crystal; symmetry; case; functional; result; measured
hexagonal silver monochloride; P63mc; (10-10)-oriented surface, 7.3 Å thick layer; DFT (PBE); ionization potential (IP) 6.1 eV; AgCl (Fm-3m): ionisation energy 6 eV (photoemission threshold)
rhombohedral YSc3AlN5; R3m; -; DFT (PBE); calculated energy separation between the highest filled and lowest empty states 0.133 eV; -
monoclinic Ni3Sn3Bi; Cm; (010)-oriented surface, 4.1 Å thick layer; r2SCAN+rVV10; mean density of states in a window of roughly ±0.2 eV centred on EF 0.656 states/eV per atom; -
WAlBi; I4mm; neutral W vacancy, 27-atom cell; AM05; mean density of states in a window of roughly ±0.4 eV centred on EF 0.373 states/eV per atom; -
vacancy-ordered double perovskite Cs2TeCl6; Fm-3m; Tl substituting for Cs, 1 in 8; HSE06 hybrid DFT; "calculated width of the largest electronic gap close to EF 3.630 eV; calculated energy separation between the highest filled and lowest empty states 3.630 eV"; undoped Cs2TeCl6 (Fm-3m): optical gap 3.15 eV (powder, 300 K, UV-vis absorption)
hexagonal Pt6SiGe2; P-6; -; DFT (PBEsol); mean density of states in a window of roughly ±0.4 eV centred on EF 0.212 states/eV per atom; -
Ag3Zn3Ge2; Pmm2; neutral Zn vacancy (site 2 of 2), 32-atom cell; DFT (PBE); "average outward movement of the atoms coordinating the defect site -0.057 Å; maximum change in position of a host atom 0.253 Å"; -
Ag2AlInW4O16; P2; -; HSE03; calculated energy gap 3.1 eV; -